Computed values

Compound, Symmetry, experimental value, Functional, Result
ordered Cs₀.₅Na₀.₅H, No. 129, -, the Bethe-Salpeter equation (on r2SCAN's bands), BSE binding energy of the lowest singlet exciton 0.757 eV; energy offset ΔE of the lowest optically bright exciton from the lowest singlet state 0.000 meV; energy spacing from the lowest singlet exciton (S_1) to the first nondark one 0.000 meV; total oscillator strength of the lowest bright exciton 3.02 per nm³; oscillator strength of the first bright exciton along its strongest polarization direction 4.5 per nm³; singlet–triplet energy gap ΔE_ST 298.5 meV
ThPd2, I4/mmm, -, "PBE, from the Fermi surface", average Drude plasma frequency 4.42 eV
ErSeI, No. 59, -, r2SCAN+rVV10, ΔH_f -1.94 eV per atom
TcRe, No. 51, -, DFT-PBEsol, Allen–Dynes logarithmic average frequency 16.3 meV; λ_L (clean limit) 34 nm; clean-limit coherence length 62 nm; relative width of the superconducting gap distribution on the Fermi surface 53 %; λ⟨ω²⟩ 276 meV²
InCu₂Zr₂, No. 127, -, DFT (r2SCAN), V/N 18.0 Å^3/atom
Nb₈C₇, No. 212, -, "r2SCAN, from the optical spectrum", Drude plasma energy ħω_p 3.74 eV
Bi₂TeS₂, No. 160, -, HSE06+D3, ΔH_f -0.35 eV per atom
SrPd2As2, I4/mmm, -, DFT-PBEsol, V/N 19.4 Å^3/atom
RaPdC₂N₄, No. 83, -, DFT (r2SCAN), V/N 16.4 Å^3/atom
K2LuScS4, R-3m, -, hybrid DFT (HSE06), V/N 24.0 Å^3/atom
antiperovskite Sr₃SbN, No. 221, -, "r2SCAN, of the electrons alone, at long wavelengths", birefringence δ 0.000; refr. index 2.861
NbNaNF₃, No. 36, -, G0W0@r2SCAN, smallest direct quasiparticle gap from G0W0 on top of r2SCAN 3.79 eV; difference between the direct and fundamental band gaps (G0W0 from r2SCAN) 0.00 eV
Hg₃Rb₃Cs, No. 176, -, DFT (r2SCAN), magnetization M 0.00 Bohr magnetons per atom
MoO3, Pm, "MoO3 (Pnma): density 4.7 g/cm³ (given as relative density); MoO3 (orthorhombic, Pnma): cohesive energy 2136 kJ/mol (atomization energy at 0 K)", r2SCAN+rVV10, ρ_calc 4.57 g cm⁻³; formation energy with respect to competing phases 44 meV/atom; E_coh 5.69 eV per atom
Pd₂MgK₂, No. 2, -, DFT (r2SCAN), ΔH_f -0.28 eV per atom
BiLi₃SeBr₄, No. 160, -, r2SCAN+D4, smallest separation ΔE_min to the next band for near-edge hole states 0.55 eV; effective hole mass m_h* along the direction of smallest mass 2.83 mₑ; hole effective mass in the heaviest direction 8.42 mₑ; vertical energy spacing from the valence band edge to the next band below 0.89 eV; average in-plane hole effective mass 2.83 mₑ
TaAgO₃, No. 47, TaAgO3 (R3c): volume 12.10 Å³/atom (diffraction), DFT (r2SCAN), V/N 16.0 Å^3/atom
Nb₂SrO₅, No. 141, -, DFT-PBEsol, ρ_calc 5.98 g cm⁻³; Fermi-level density of states 0.26 per eV per atom
AgGaSiTe4, I-4, -, r2SCAN+rVV10, ρ_calc 5.48 g cm⁻³; E_coh 3.21 eV per atom
NaBe4P3, Cmcm, -, r2SCAN+rVV10, ΔH_f -0.45 eV per atom
GaTl₃Ba₂, No. 10, -, DFT (r2SCAN), ΔH_f -0.49 eV per atom
La3Cu2, P4/mbm, -, DFT (r2SCAN), ρ_calc 6.72 g cm⁻³; E_coh 3.99 eV per atom; Fermi-level density of states 1.063 per eV per atom
CuNaO, No. 63, -, hybrid DFT (HSE06), ΔH_f -0.98 eV per atom
Th₃C₅, No. 5, -, r2SCAN+rVV10, calculated band gap 0.00 eV
RbBrO₃, No. 160, -, DFT (r2SCAN), ρ_calc 3.94 g cm⁻³; formation energy with respect to competing phases 134 meV/atom; E_coh 2.80 eV per atom
Li2NiSi, F-43m, -, DFT (r2SCAN), electron-phonon resistivity at 300 K 7.9 μΩ-cm
Sr2Ag2Te, P-3m1, -, r2SCAN+rVV10, "degree of current spin polarization (negative when minority-spin dominated) 0.0 %; RMS Fermi velocity v_F,rms 7.76 10⁵ m/s; lowest intraband plasma frequency over all polarization directions 0.26 eV; resistivity × mean free path (ρλ) 34.3 10⁻¹⁶ Ω m²; ρλ along the best axis 23.0 10⁻¹⁶ Ω m²; largest principal value of the plasma frequency tensor 4.17 eV"
WTl₄O₅, No. 79, -, hybrid DFT (HSE06), ΔH_f -1.24 eV per atom
Zn₉Mo, No. 166, -, "a learned potential, Reuss's bound at 300 K, on a structure that the potential relaxed and DFT didn't", Reuss-averaged bulk modulus B_R at 300 K (ML potential) 92.5 GPa
TiSiSe₄, No. 12, -, r2SCAN+rVV10, ρ_calc 4.48 g cm⁻³; formation energy with respect to competing phases 56 meV/atom; E_coh 4.27 eV per atom
Na2PtH2, I4/mmm, -, linear response in r2SCAN, r2SCAN electron-phonon coupling strength 0.08
HfCuNaSe₃, No. 63, "HfCuNaSe3 (P21/m): band gap 1.3 eV (powder, diffuse reflectance)", hybrid DFT (HSE06), calculated band gap 1.04 eV